Simulation summary

Compound  Symmetry  System  Method  V/N [Å³ per atom]  experiment
HgPb₂Cl₄  C2/m  -  r²SCAN  36.4  -
YZn2SbO6  R3  -  SevenNet-0 (machine-learned potential)  12.3  -
Al₂TaNbSe₈  Immm  -  r²SCAN  23.3  -
ZnHfN2  R-3m  -  r²SCAN  11.1  -
NbP2  C2/m  -  SCAN+rVV10  15.9  -
InMoO4F  C2/m  -  PET-OMat-S (machine-learned potential)  18.0  -
LT-zirconium molybdate  -  -0.8% (001) biaxial strain  MACE-MPA-0 (machine-learned potential)  20.1  unstrained ZrMo2O8 (Pmn21): volume 17.87 Å³/atom (diffraction)
HfV2PtS8  C2/m  -  SevenNet-0 (machine-learned potential)  19.5  -
K₂PdClBr₃  Amm2  -  LDA  28.9  -
Al₃InTe₄  Pm-3m  -  HSE06  26.0  -
KNaS  P4/nmm  -  vdW-DF  27.5  -
Ca2PdZnP2  P-6m2  -  MACE-MPA-0 (machine-learned potential)  20.2  -